Computed values

Compound	Space group	Theory	Result	experimental value
InIr2O6	P21/m, no. 11	DFT-r2SCAN	contribution of {0001} to the surface area of the equilibrium crystal shape (ECS) 2.4 %	-
Zn2PN3	Cmc21, no. 36	HSE06+D3	calculated energy band gap 4.35 eV	band gap = 3.7 eV (powder, diffuse reflectance)
(010) MnP-type IrSi surface	Pnma, no. 62	DFT-r2SCAN	work function Φ 4.94 eV	IrSi (Pnma): work function = 5.08 eV (photoemission in UHV)
Ta2GaB	P63/mmc	DFT-r2SCAN	cell volume per atom 14.8 Å³ per atom	-